Calculated properties

| Compound | Symmetry | System | Method | Remark | Result | experiment |
|---|---|---|---|---|---|---|
| LiZn2AlO4 | I-42m | - | DFT (LDA) | doubtful: it includes the strain energy of another functional's geometry | enthalpy of formation -2.33 eV atom⁻¹ | - |
| wurtzite AsGa | - | -1.5% biaxial strain in the (11-20) plane | DFT-HSE06 | - | wavenumber of the lowest-lying optical phonon at the Brillouin zone centre (negative if imaginary) 57.56 cm-1 | - |
| chalcopyrite AlCuSe2 | - | +1.5% uniaxial strain along [110] | DFT-PBEsol | without LO-TO splitting | highest optical phonon frequency at Γ 355 cm-1 | - |
| O7Si2Ti2 | C2/m | - | DFT-PBEsol | - | length of lattice vector a 6.303 Å; b 8.040 Å; lattice parameter c 4.834 Å; ρ_calc 3.651 g/cc; average distance from each atom to its closest neighbor 1.698 Å; β angle of the conventional unit cell 101.5 degrees | - |
| chalcopyrite AgAlSe2 | I-42d | - | DFT-r2SCAN | - | length of lattice vector a 6.003 Å; lattice parameter c 10.93 Å; ρ_calc 4.938 g/cc; average distance from each atom to its closest neighbor 2.464 Å; minimum distance from Ag to any other atom 2.664 Å | a = 5.95, c = 10.75 Å (chalcopyrite), density 5.07 g/cm³ (chalcopyrite, X-ray) |
| anatase O2Ti | I41/amd | +3% shear strain between [100] and [001] | DFT-r2SCAN | doubtful | mean phonon thermal conductivity κ_ph at a temperature of 300 K 9.241 W/mK; c-axis phonon thermal conductivity κ_ph at T = 300 K 5.567 W/mK; average κ_L at 300 K (isotopically pure) 9.270 W/mK | O2Ti (I41/amd): thermal conductivity 4.3 W/(m K) (film, 345 nm, along c, 295 K, time-domain thermoreflectance); O2Ti (anatase, I41/amd): thermal conductivity 5.7 W/(m K) (300 nm polycrystalline sputtered film, through-thickness, electrical conductivity below 3 S/m, pulsed light heating thermoreflectance) |
| Cs2O8PbSSe | R3m | - | DFT-r2SCAN | - | enthalpy of formation -1.57 eV atom⁻¹ | - |
| Cl3GeNa | R3c | - | DFT-PBEsol | - | enthalpy of formation -1.25 eV atom⁻¹ | - |
| Sn3Si5GeC3 | Cm | - | DFT (LDA) | - | V/N 17.9 Å^3/atom | - |
| AlGaN3Sc | P3m1 | -0.75% biaxial strain in the (0001) plane | DFT-PBEsol | - | V/N 9.5 Å^3/atom | - |
| MgNiO2 | Pmmm | - | mBJ | doubtful | orientationally averaged effective hole mass (harmonic average) 2.067 m₀ | - |
| BrGaSe | P21/m | - | DFT (LDA) | - | V/N 26.6 Å^3/atom | - |
| As3In4N | P3m1 | at 6 GPa | GFN1-xTB (tight binding) | - | V/N 22.5 Å^3/atom | - |
| Cl3MgRb | Pm-3m | - | PET-OMAD-S (machine-learned potential) | - | V/N 24.6 Å^3/atom | Cl3MgRb (P63/mmc): volume 25.54 Å³/atom (diffraction) |
| ordered Si0.5Ge0.5 | R3 | - | DFT-HSE06 | - | theoretical VBM–CBM gap 0.00 eV | Si0.5Ge0.5 (alloy, amorphous): optical gap 1.43 eV (film, hydrogenated a-Si,Ge:H, about 50 at.% Ge, magnetron sputtered, Tauc plot) |
| BeTe4Zn3 | R3m | +4.5% shear strain between [1-100] and [0001] | DFT-PBEsol | - | strain energy per atom 4.062 meV atom⁻¹; shear stress component 1.106 GPa | - |
| CoCuTi2 | Imm2 | - | RPA@r2SCAN | doubtful: it includes the strain energy of another functional's geometry | enthalpy of formation -0.07 eV atom⁻¹ | - |
| AuLuSTe | R-3m | - | r2SCAN+D3(BJ) | - | V/N 25.7 Å^3/atom | - |
| Ag2Br4Zn | I-4 | - | DFT-PBEsol | - | enthalpy of formation -0.65 eV atom⁻¹ | - |
| In2Mg2O5 | R3m | -1.5% uniaxial strain along [0001] | DD-r2SCANH | - | theoretical direct band gap 4.345 eV | - |
| Ge2C3 | R3m | - | PET-MAD-S 1.6 (machine-learned potential) | - | enthalpy of formation 0.69 eV atom⁻¹ | - |
| C2Nb2V | Immm | - | MS1 | - | V/N 12.1 Å^3/atom | - |
| Ba2CuAgCd2S5 | Cm | +1.5% biaxial strain in the (001) plane | r2SCANh+SOC | - | V/N 24.2 Å^3/atom | - |
| ScSn2Y | Amm2 | - | SevenNet-0 (machine-learned potential) | without LO-TO splitting | highest optical phonon frequency at Γ 156 cm-1 | - |